Simulation summary

BaSiS3 (C2/m) | HSE06 | optical transition energy (median): 8.039 eV
LiBi (#123), (110) surface plane, 21.3 Å film | optB86b-vdW | density of states N(E) averaged over approximately EF ± 0.2 eV: 0.286 states/eV per atom
ZnWN2 (#186), silicon-for-nitrogen substitution (Si_N) (6-fold site), 25% Si | WC | density of states N(E) averaged over approximately EF ± 0.4 eV: 0.345 states/eV per atom
CoNiSi (#62), (110) surface plane, 4.4 Å film | PBEsol+SOC | magnetization M: 0.30 μ_B/atom
Mg2Zn4Se4TeS (#8) | vdW-DF3-opt2 | hole effective mass (harmonic mean over directions): 0.324 mₑ
Ga2AlB2P5 (Cm), S substituting for P (site 5 of 5), 20% S | HSE06 | calculated maximum gap around the Fermi energy: 0.795 eV | calculated energy of the lowest unoccupied state relative to the highest occupied state: 0.000 eV
WSi2C3 (#156) | TM | density of states N(E) averaged over approximately EF ± 0.4 eV: 0.312 states/eV per atom
Y6Pt13Ga4 (#229), iridium-for-platinum substitution (Ir_Pt) (6-fold site), 1 in 26 | HSE06 | energy of substitution: 0.69 eV
AlB5N6 (#156), silicon-for-boron substitution (Si_B) (site 3 of 5), 5% Si | MS-B86bl | calculated maximum gap around the Fermi energy: 1.183 eV | calculated energy of the lowest unoccupied state relative to the highest occupied state: 0.424 eV
Pb3SeTe2 (#59), (010) surface plane, 9.5 Å film | HSE12 | calculated energy band gap: 1.38 eV
HfNiSi2 (#129), (100) surface plane, 14.6 Å film | LDA (remark: doubtful: it includes the strain energy of another functional's geometry) | surface energy per unit area: 2.26 J m⁻²
La6AlCrO2 (#225) | LAK | magnetization M: 0.40 μ_B/atom
AuCu5Sn6 (#148), (11-20) surface plane, 10.8 Å film | r2SCAN | surface energy per unit area: 0.81 J m⁻²
ZrNbSb (#62), neutral missing zirconium atom (v_Zr), 24-atom cell, from the pure elements | PBEsol | defect formation enthalpy ΔHf: 2.40 eV
ZrS (#129), palladium-for-zirconium substitution (Pd_Zr), 1 in 16 | HSE06 (remark: doubtful: the cells may differ in a second way, such as a distortion that only some of them made, so their differences needn't come from the stated change) | density of states N(E) averaged over approximately EF ± 0.4 eV: 0.385 states/eV per atom
InAl2P2Sb (P3m1), (11-20) surface, 6.1 Å film | HSE06 (remark: doubtful: it includes the strain energy of another functional's geometry) | surface energy per unit area: 0.57 J m⁻²
Nb2Co (#140) | HISS+SOC | density of states N(E) averaged over approximately EF ± 0.2 eV: 0.601 states/eV per atom
Au3Zn (#187), (11-20) surface plane, 7.3 Å film | LDA | density of states N(E) averaged over approximately EF ± 0.2 eV: 0.297 states/eV per atom
La2Pt3SnSi4 (#21), lead-for-silicon substitution (Pb_Si) (site 2 of 3), 1 in 12 | r2SCAN | unit-cell parameter a: 6.198 angstrom | lattice parameter b: 6.206 angstrom | unit-cell edge length c: 10.23 angstrom | average bond length at the dopant site (4 nearest neighbors): 2.677 angstrom | change in cell volume per atom: 2.696 %
Sr3Ga3Ge2TaO14 (#150), iron-for-germanium substitution (Fe_Ge), 1 in 4 | HSE06 (remark: doubtful) | calculated maximum gap around the Fermi energy: 2.357 eV
LaAuS2 (#166), platinum-for-gold substitution (Pt_Au), 1 in 7 | r2SCAN | total spin moment per cell: 0.999 μ_B | largest on-site spin moment: 0.580 μ_B
TiOBr (#59) | r2SCAN+D3(BJ) | density of states N(E) averaged over approximately EF ± 0.4 eV: 0.497 states/eV per atom
Cu3Si (#12), zinc-for-silicon substitution (Zn_Si), 1 in 8 | r2SCAN | density of states N(E) averaged over approximately EF ± 0.4 eV: 0.276 states/eV per atom
1T-TiSe2 (P-3m1), Ge substituting for Ti, 1 in 9 | r2SCAN+rVV10 | density of states N(E) averaged over approximately EF ± 0.4 eV: 0.266 states/eV per atom
Lu2Ge2O7 (C2/m) | r2SCAN | mean atomic volume: 13.6 Å³/atom [observed: Lu2Ge2O7 (P41212): volume 12.57 Å³/atom (diffraction)]
MoIr2Rh (#63) | HSE06 | density of states N(E) averaged over approximately EF ± 0.4 eV: 0.524 states/eV per atom
BaSr5ZrO8 (#71) | r2SCAN | mean Ba–neighbor distance (6 nearest neighbors): 2.648 angstrom
CaMgAuAl (#12), (100) surface plane, 10.3 Å film | HSE06 | vacuum work function: 2.42 eV
BaAg3Sn (#107), (100) surface plane, 7.4 Å film | mTASK | vacuum work function: 2.98 eV
CaVF4 (#109), bromine-for-fluorine substitution (Br_F) (next to 1 Ca and 2 V), 1 in 16 | HSE06 | unit-cell edge length c: 6.881 angstrom | average bond length at the dopant site (3 nearest neighbors): 2.591 angstrom | change in cell volume per atom: 4.429 %
In2Ga5PAs6 (#160), neutral interstitial arsenic (As_i), 42-atom cell | MS-PBEl (remark: doubtful) | total spin moment per cell: 0.333 μ_B | largest on-site spin moment: 0.050 μ_B
Ni3CuAl2 (Cmmm), neutral Ni vacancy (next to 4 Al, 4 Cu and 4 Ni), 36-atom cell | HSE06 | density of states N(E) averaged over approximately EF ± 0.4 eV: 0.296 states/eV per atom